First-principles data

| Compound | Symmetry | observed | Method | Result |
|---|---|---|---|---|
| Mg<sub>16</sub>Sn<sub>15</sub>AsO<sub>48</sub> | R3, no. 146 | - | r2SCANh | E<sub>form</sub> -2.27 eV/atom |
| YBO<sub>3</sub> | Pnma, no. 62 | YBO3 (monoclinic pseudo-vaterite, C2/c): bulk modulus 164 GPa (high-pressure powder XRD) | r²SCAN | K<sub>0</sub> 132 GPa |